First-principles data

## CaCN₂ (R-3m)
a calculation of Eu²⁺'s light (r²SCAN+U ΔSCF and a learned potential's force constants) results
Eu²⁺ emission bandwidth at 300 K: 402 meV

## KLiSiF₆ (F-43m)
a calculation of Eu²⁺'s light (r²SCAN+U ΔSCF and a learned potential's force constants) results
Eu²⁺ emission bandwidth at 300 K: 284 meV

## witherite (BaCO₃)
a calculation of Eu²⁺'s light (r²SCAN+U ΔSCF and a learned potential's force constants) results
Eu²⁺ emission bandwidth at 300 K: 348 meV

## NaLiSe (P6₃/mmc)
r²SCAN+U ΔSCF (by force constants at a structure that a learned potential relaxed and DFT didn't) results
Eu²⁺ emission bandwidth at 300 K: 195 meV